Simulation summary

cubic rhenium trioxide (at 12 GPa) was studied in HSEsol, where its calculated band gap equals 0.00 eV. When ReO3 (Pm-3m) at ambient pressure is measured, the band gap is 0 eV (a metal, no gap).
Rb2ZnO2 (Ibam) was studied in r2SCAN meta-GGA, where its calculated band gap equals 2.61 eV.
Within v2-sregTM, TaSnSSe<sub>3</sub> (#156) is found to have a calculated band gap of 0.00 eV.
Ir<sub>5</sub>Pt (#65) was studied in DFT (PBEsol), where its calculated band gap equals 0.00 eV.
Within HSE06 hybrid DFT, SiTe (Cmc21) is found to have a calculated band gap of 1.01 eV. Measurements on SiTe (amorphous) find an optical gap of 1.24 eV (mobility edge to mobility edge transition, pump-probe reflectivity).
ZnGa<sub>4</sub>P<sub>4</sub>S (#160) was studied in RS-DDH, where its calculated band gap equals 2.25 eV.
BaPt2Cu4 (I4/mmm) was studied in HSE06 hybrid DFT, where its calculated band gap equals 0.00 eV.
Within HSE06 hybrid DFT, Sr<sub>2</sub>BiSbO<sub>6</sub> (#148) is found to have a calculated band gap of 3.38 eV.
AgCu<sub>2</sub>PS<sub>4</sub> (#31) was studied in r2SCAN meta-GGA, where its calculated band gap equals 1.52 eV.
zinc-blende magnesium telluride (uniaxially strained by -3.6% along [001]) was studied in DFT-LDA, where its calculated band gap equals 2.33 eV. In experiments on unstrained MgTe (F-43m), the band gap is 3.5 eV (quoted in the Experimental column of Table 1).
Within revPBE0+SOC, Rb<sub>4</sub>Pt<sub>2</sub>S<sub>2</sub>TeSe (#8) is found to have a calculated band gap of 2.71 eV.
Within HSE06 hybrid DFT, Sr<sub>3</sub>In<sub>2</sub>O<sub>6</sub> (#139) (lattice parameters set to Sr<sub>3</sub>Ga<sub>2</sub>O<sub>6</sub> values) is found to have a calculated band gap of 2.80 eV.
Hg2Cd3S5 (R3m) was studied in HSEsol, where its calculated band gap equals 1.19 eV.
PbH<sub>2</sub>CdO<sub>2</sub>Cl<sub>2</sub> (#156) was studied in HSE06 hybrid DFT, where its calculated band gap equals 3.34 eV.
Within AM05, Co<sub>2</sub>PdSn<sub>4</sub> (#166) ((0001)-plane biaxial strain: +2.25%) is found to have a calculated band gap of 0.00 eV.
Mg<sub>2</sub>TaCu (#139) was studied in HSE06 hybrid DFT, where its calculated band gap equals 0.00 eV.
Ti<sub>2</sub>Ni<sub>2</sub>GeSi (#160) was studied in HSE06 hybrid DFT, where its calculated band gap equals 0.94 eV.
Within HSE06 hybrid DFT, RhTeS2 (C2/m) (+0.8% biaxial strain in the (001) plane) is found to have a calculated band gap of 0.00 eV.
Within r²SCAN+D3(BJ), Ca<sub>6</sub>SnO<sub>8</sub> (#225) (at 4.5 GPa) is found to have a calculated band gap of 4.02 eV.
NaBiSe<sub>2</sub> (#166) was studied in HSE06 hybrid DFT, where its calculated band gap equals 1.69 eV.
Within HSE06 hybrid DFT, VNi5 (C2/m) (+1.5% uniaxial strain along [001], other dimensions held) is found to have a calculated band gap of 0.00 eV.
Within PBE0, Ba<sub>2</sub>Ga<sub>4</sub>SeS<sub>3</sub>Te<sub>4</sub> (#6) is found to have a calculated band gap of 2.75 eV.
Within DFT (PBEsol), NbCrCo (#74) (at 12 GPa) is found to have a calculated band gap of 0.00 eV.
Within HSE03, SrCu2O2 (I41/amd) (+2% uniaxial strain along [001], other dimensions held) is found to have a calculated band gap of 3.01 eV. When unstrained SrCu2O2 (I41/amd) is measured, the band gap is 3.3 eV (298 K).